Simulation summary

ZrNbC2 (R-3m), neutral V_Nb, 28-atom supercell
functional: GGA-PBEsol
density of states within about 0.4 eV of the Fermi level: 0.287 states/eV per atom

TaNbP2 (P-6m2), (11-20) surface, 10.0 Å film
functional: r²SCAN
theoretical band gap: 0.00 eV

MgHf2N3I (P4/mmm), (110) slab, 9.0 Å thick film
functional: GGA-PBE
remark: doubtful: the gap is so narrow that the bands may be crossed or inverted
theoretical band gap: 0.03 eV

alpha-tin(II) selenide, two-dimensional crystal, 3-layer stack
functional: LAK
ionization potential: 4.45 eV
observed: SnSe (orthorhombic (GeS-type, Pnma)): ionisation energy = 4.92 eV ((100) face, XPS secondary cut-off)

boron nitride (BN) (P-6m2), two-dimensional crystal, 4-layer stack
functional: DFT-LDA
theoretical smallest direct gap: 4.351 eV
observed: BN (hexagonal layered, P63/mmc): smallest direct gap = 6.36 eV (film, 300 K, photocurrent excitation spectroscopy)

Y6GaBCPb (P4mm)
functional: PET-OMAD-S (machine-learned potential)
shear modulus (Hill average): 55.77 GPa
Young's modulus (Hill average): 132.6 GPa
highest zone-centre vibration of the computed cell: 501.4 cm⁻¹

MoRu (P-6m2), (11-20) slab, 6.8 Å thick film
functional: GGA-PBEsol
surface energy: 3.04 J/m²

fluorite-type titanium dihydride, (111) slab, 23.0 Å thick film
functional: MACE-MPA-0 (machine-learned potential)
surface energy: 1.42 J/m²